DFT results

Within r²SCAN, NaAgPbSnCl6 in R3 is found to have an electron band mass of 1.12 m₀. magnesium pyrovanadate in C2/m ((100) in-plane biaxial strain of -1%) was studied in r²SCAN, where its static dielectric constant κ equals 42.9. Experimentally, unstrained Mg2V2O7 (P-1) has a static permittivity of 10.5 (polycrystal, microwave dielectric measurement). Within r²SCAN, CaCdSn3O8 in Cm is found to have a static dielectric constant κ of 9.7. GaPO2Se2 in P1 was studied in r²SCAN, where its static dielectric constant κ equals 7.1. AuAg3In2 in Pm was studied in SOGGA11, where its density of states within about 0.2 eV of the Fermi energy equals 0.265 states/eV per atom. Pt2AgGa2 in P-3m1 was studied in r²SCAN (remark: without LO-TO splitting), where its highest Γ-point phonon frequency equals 204 cm^-1. TiNbRu6 in P4/mmm was studied in r²SCAN, where its density of states within about 0.2 eV of the Fermi energy equals 1.142 states/eV per atom. Within GGA-PBEsol, Sr2CuO3 in Immm (+2% uniaxial strain along [001]) is found to have a computed electronic band gap of 0.00 eV. Measurements on unstrained Sr2CuO3 (single-chain cuprate, Immm) find a band gap of 1.5 eV. Cu2CdSnSSe3 in Cm was studied in GGA-PBEsol, where its Debye temperature from elastic constants equals 234.2 K. Mg3ZnSTe3 in R3m was studied in HSE, where its formation energy from the elements equals -1.01 eV/atom. In2AlGaAs2Sb2 in Pm (+3% biaxial strain in the (001) plane) was studied in DFT-LDA, where its V/N equals 28.8 Å³/atom. Within rev-vdW-DF2, HfTe in I4_1md (shear strain of +6.75% between the [110] and [001] directions) (remark: without LO-TO splitting) is found to have a highest Γ-point phonon frequency of 185 cm^-1.